Compound  Space group  System  Method  Result  expt.
InN  Cmc21  -  PBEsol  bulk modulus B_0 135 GPa  InN (P63mc): bulk modulus = 126 GPa (powder)
HfNbC  R3m  -  PBEsol  single-crystal elastic constant C13 111.1 GPa; single-crystal elastic constant C33 305.2 GPa; single-crystal elastic constant C44 21.91 GPa; direction-averaged Drude plasma frequency 4.562 eV; Drude ħω_p (ab-plane component) 4.288 eV; intraband plasma energy for polarisation parallel to the c axis 5.066 eV  -
H2CdO2  P-3m1  -  PBE+D3(BJ)  cell length a 3.556 Å; c 4.593 Å; density 4.833 g/cc; average nearest-neighbor distance 1.253 Å  a = 3.499 Å (brucite type), density = 4.79 g/cm³ (hexagonal)
GaAs  -  at 1 GPa  PBEsol  cell volume per atom 23 Å^3/atom  GaAs (F-43m) at ambient pressure: volume = 22.59 Å³/atom (diffraction)